Formula, Space group, Case, experimental value, Method, Remark, Result
ZrPd₂Mg, Fm-3m, -, -, HSE12, -, volume per atom 17.3 A^3/atom
MgNb₂Si₂, P4/mbm, -, -, PET-OMat-S (machine-learned potential), -, VRH shear modulus G 88.78 GPa; Young's modulus E in the Hill approximation 221.0 GPa; elastic stiffness coefficient c11 237.1 GPa; elastic stiffness coefficient c12 93.62 GPa; elastic stiffness coefficient c13 94.26 GPa; elastic stiffness coefficient c33 261.0 GPa
HgZnSe2, P3m1, -, -, PET-OMAD-S (machine-learned potential), without LO-TO splitting, top zone-centre optical mode 220 1/cm
Ba2LiO2Br, R-3m, on the lattice of Sr2LiO2Br, -, r2SCAN meta-GGA, -, ⟨d_NN⟩ 2.205 Å; average Ba-site bond length (3 nearest neighbors) 2.445 Å
Pt₈Pd₂ZnHg, I4/mmm, -, -, vdW-DF2, -, density of states N(E) averaged over approximately E_F ± 0.4 eV 1.333 states/eV per atom
Ru2CuAl3, Cmmm, at 2.5 GPa, -, HSE06 hybrid DFT, -, theoretical energy gap 0.00 eV
CaCuO2, P4/mmm, +2% uniaxial strain along [100], "CaCuO2 (infinite-layer, P4/mmm): highest zone-centre phonon = 573 cm⁻¹ (film, 300 K, infrared reflectivity)", rev-vdW-DF2, without LO-TO splitting, top zone-centre optical mode 618 1/cm
CsLi₂Sb, R-3m, -, -, PBEsol+D3(BJ), -, directionally averaged hole effective mass (harmonic mean) 0.291 m_e; VRH shear modulus G 15.56 GPa; Young's modulus E in the Hill approximation 36.68 GPa; elastic stiffness coefficient c11 59.70 GPa; elastic stiffness coefficient c12 7.17 GPa
BeZnSn₂As₄, I-4, -, -, PET-OMat-S+D3(BJ) (machine-learned potential), -, bulk modulus B 62 GPa
La₂C₂N₄ClF, Pm, -, -, r2SCAN meta-GGA, -, direction-averaged optical dielectric constant 4.123; directionally averaged long-wavelength refractive index 2.030
ScHfRuCu, F-43m, -, -, WC, -, density of states N(E) averaged over approximately E_F ± 0.2 eV 0.616 states/eV per atom; ⟨v_F⟩ 4.376 10⁵ m/s
W₂ZnO₄, Fd-3m, -, -, TPSS, -, density of states N(E) averaged over approximately E_F ± 0.4 eV 0.393 states/eV per atom
PtRhAl2, I-4m2, on the lattice of PtNiAl2, -, r2SCAN meta-GGA, -, "density of states N(E) averaged over approximately E_F ± 0.2 eV 0.395 states/eV per atom; ⟨v_F⟩ 6.225 10⁵ m/s; direction-averaged ω_p 6.009 eV; intraband plasma frequency ω_p (E ∥ ab) 6.243 eV; Drude ħω_p (c-axis component) 5.512 eV; bulk resistivity × MFP, directional mean 9.702 10⁻¹⁶ Ω m²"
Ag₂In₃Sn, Fmm2, -, -, TPSS, doubtful: it includes the strain energy of another functional's geometry, formation energy from the elements -0.05 eV per atom
β-arsenic(III) telluride, R-3m, -3% [0001] uniaxial strain, "unstrained As2Te3 (monoclinic, C2/m): band gap = 1.0 eV (0 K)", HISS, -, theoretical energy gap 0.44 eV
Ca₃InO, Pm-3m, -, -, MACE-MPA-0 (machine-learned potential), -, bulk modulus B 50 GPa
BaNbNO₂, P4mm, -, "BaNbNO2 (alloy, Pm-3m): band gap = 1.79 eV (diffuse reflectance)", HISS, -, theoretical energy gap 3.55 eV
Ta₃NbW₂Zn₂, I4mm, -, -, HSE06 hybrid DFT, -, formation energy from the elements -0.04 eV per atom
dilithium oxide (Li₂O), Fm-3m, +0.8% [110] uniaxial strain, unstrained Li2O (Fm-3m): volume = 8.22 Å³/atom (diffraction), DFT (PBEsol), -, volume per atom 8.0 A^3/atom
Cu₂SbPS₈, C2, -, -, rVV10, -, volume per atom 24.8 A^3/atom
TiPd₅, Cmmm, -, -, MACE-MPA-0 (machine-learned potential), -, lowest zone-center optical phonon frequency (negative if imaginary) 108.8 1/cm
TeAsCl, P63mc, +1.2% uniaxial strain along [1-100], -, PET-MAD-S 1.6+D3(BJ) (machine-learned potential), without LO-TO splitting, top zone-centre optical mode 270 1/cm
Si₂Sb₂TeSe₅, P1, under 1 GPa, -, M06-SX, -, theoretical energy gap 1.16 eV
Ti₂TaNbGe₂, P-4m2, -, -, DFT (PBEsol), -, lowest zone-center optical phonon frequency (negative if imaginary) 109.5 1/cm